Computed values

| compound | space group | system | theory | result | measured |
|---|---|---|---|---|---|
| Cd3HgZn2Te6 | P3m1 | at 4.5 GPa | DFT (PBE) | mean electron mass 0.06 electron masses | - |
| LiF | Fm-3m | - | GW (G0W0 from PBE) | calculated band gap 13.14 eV | band gap 14.2 eV |
| AlYO$_{3}$ | R-3c, #167 | +0.75% biaxial strain in the (0001) plane | DFT (PBEsol) | energy relative to the unstrained cell 1.577 meV/atom; mean in-plane stress, positive in tension 3.653 GPa | - |
| PbSb2Te4 | I-4m2 | - | DFT (PBEsol) | density 6.807 g/cm³; mean distance to the nearest neighbour 3.033 Å; lattice constant a 6.163 Å; lattice constant c 12.34 Å; mean distance from the Pb site to its 6 nearest neighbours 3.112 Å | - |